LiAgH2 (R-3m) | PBE | CBM effective mass: 0.04 m₀
InNbS4 (R-3m, No. 166), at 20 GPa | PBEsol | atomic volume: 15.5 Å3/atom
Ti8CN7 (Cmmm), +3% biaxial strain in the (001) plane | PET-OMat-S (machine-learned potential) | elastic strain energy: 28.29 meV/atom | average in-plane normal stress (+ tensile, − compressive): 14.49 GPa
Ga3AlAs3Sb (Amm2, No. 38) | GFN1-xTB (tight binding) (remark: without LO-TO splitting) | highest phonon wavenumber at q = 0 (without LO–TO splitting): 292 cm⁻¹
Hf2TiSnS8 (Cm) | PBE+D3(BJ) | hole effective mass (harmonic mean over directions): 0.643 m₀
Ca2MgZnN2I2 (Cmm2, No. 35) | PET-OMat-S (machine-learned potential) (remark: without LO-TO splitting) | highest phonon wavenumber at q = 0 (without LO–TO splitting): 544 cm⁻¹
MoRu9 (P-6m2, No. 187), -1.5% biaxial strain in the (0001) plane | PBE | density of states N(E) averaged over approximately EF ± 0.2 eV: 0.851 states/eV per atom
YZnGaO4 (R3m, No. 160), +1.6% biaxial strain in the (10-10) plane, other dimensions held | PBEsol (remark: doubtful) | hole effective mass (harmonic mean over directions): 1.645 m₀
SnGaSbTe4, two-dimensional crystal | HSE06 (remark: doubtful: so small a gap may close between the k-points) | calculated band gap: 0.10 eV
2H-tungsten(IV) selenide, at 6 GPa | PBE+D3(BJ) | lattice constant a: 3.222 Å | c lattice constant: 12.21 Å | density: 10.34 g/cc | mean nearest-neighbour (NN) spacing: 2.516 Å | shortest center-to-vertex distance in the Se coordination polyhedron: 2.516 Å | longest Se–neighbour distance in the first coordination sphere: 2.516 Å; vs lab value: WSe2 (P63/mmc) at ambient pressure: density 9.2 g/cm³; WSe2 (hexagonal, P63/mmc) at ambient pressure: a = 3.29, c = 12.95 Å
SnSb2Te4 (I-4m2) | PW91 | atomic volume: 34.4 Å3/atom; vs lab value: SnSb2Te4 (R-3m): volume 31.94 Å³/atom (diffraction)
3C-SiC (F-43m), -1% biaxial strain in the (111) plane | GFN1-xTB (tight binding) | elastic strain energy: 3.522 meV/atom | average in-plane normal stress (+ tensile, − compressive): -5.092 GPa
trigonal caesium antimony bromide, +2% uniaxial strain along [1-100] | r2SCAN | calculated band gap: 2.14 eV; vs lab value: unstrained Cs3Sb2Br9 (layered vacancy-ordered perovskite, P-3m1): optical gap 2.31 eV (powder, UV-vis reflectance)
GaAlAsP (Pmm2, No. 25), at 4.5 GPa | PBEsol | atomic volume: 20.4 Å3/atom
zinc-blende gallium monoarsenide (F-43m, No. 216), +1.2% biaxial strain in the (110) plane | LDA | atomic volume: 22.7 Å3/atom; vs lab value: unstrained GaAs (F-43m): volume 22.59 Å³/atom (diffraction)
fluorite calcium difluoride | MACE-MPA-0 (machine-learned potential) | bulk modulus B0: 71 GPa; vs lab value: bulk modulus 81 GPa (fluorite, isothermal, diamond anvil cell XRD)
Ca2TiGeO6 (P4/mmm) | CHGNet 0.3.0 (machine-learned potential) (remark: without LO-TO splitting) | highest phonon wavenumber at q = 0 (without LO–TO splitting): 784 cm⁻¹
CdSr3F8 (C2/m, No. 12) | PBEsol | formation energy: -3.50 eV per atom
CNb2 (P-3m1) | PET-MAD-S 1.6 (machine-learned potential) | atomic volume: 14.2 Å3/atom
Sb4SSe2Te3 (Cm, No. 8), +1% biaxial strain in the (001) plane | PET-OMAD-S+D3(BJ) (machine-learned potential) | atomic volume: 26.9 Å3/atom
Sr2SnS4 (Ama2, No. 40), +2% uniaxial strain along [100] | r2SCAN | hole effective mass (harmonic mean over directions): 1.109 m₀ | elastic strain energy: 1.217 meV/atom | σ_uniaxial (tensile > 0): 0.743 GPa
Ti2MnIr (P4/mmm, No. 123), on the lattice of Ti2MnCo | r2SCAN (remark: doubtful) | ⟨vF⟩: 4.102 10⁵ m/s
ordered W0.5Mo0.5N (P-3m1, No. 164), +2% biaxial strain in the (10-10) plane, other dimensions held | MACE-MPA-0 (machine-learned potential) | elastic strain energy: 24.55 meV/atom | average in-plane normal stress (+ tensile, − compressive): 18.51 GPa
ordered AlP0.75As0.25 (Amm2, No. 38), -3.6% biaxial strain in the (001) plane | PET-OMat-S (machine-learned potential) (remark: without LO-TO splitting) | highest phonon wavenumber at q = 0 (without LO–TO splitting): 441 cm⁻¹
NbMo2WSe8 (Pmm2, No. 25), +1.5% biaxial strain in the (010) plane, other dimensions held | rVV10 | density of states N(E) averaged over approximately EF ± 0.4 eV: 0.366 states/eV per atom | elastic strain energy: 5.878 meV/atom | average in-plane normal stress (+ tensile, − compressive): 2.768 GPa
SnGa4Se7 (Pc, No. 7), +1% uniaxial strain along [001] | PBEsol | CBM effective mass: 0.25 m₀
YInGa2O6 (P-3m1) | PBE | CBM effective mass: 0.28 m₀
Al (aluminium) (Im-3m, No. 229) | PBE | density: 2.646 g/cc | mean nearest-neighbour (NN) spacing: 2.802 Å | lattice constant a: 3.235 Å | average nearest-neighbor distance at the 8-coordinate Al site: 2.802 Å; vs lab value: Al (Fm-3m): density 2.7 g/cm³ (cast)
In3GaAl2N6 (Cm), +2.4% biaxial strain in the (001) plane, other dimensions held | r2SCAN | hole effective mass (harmonic mean over directions): 0.414 m₀
YLuTa2O8 (C2, No. 5), +2% uniaxial strain along [010] | r2SCAN | longest Ta–neighbour distance in the first coordination sphere: 1.948 Å | strain averaged over the two transverse directions: -0.402 %
Au4N3Br2Cl (C2, No. 5), -1.5% uniaxial strain along [100] | r2SCAN | lattice constant a: 11.28 Å | b-axis length: 5.288 Å | c lattice constant: 8.149 Å | density: 8.623 g/cc | mean nearest-neighbour (NN) spacing: 2.156 Å | shortest center-to-vertex distance in the N coordination polyhedron: 1.998 Å
La2YAl3O9 (Cmmm) | HSE06@PBE | calculated smallest direct gap: 5.261 eV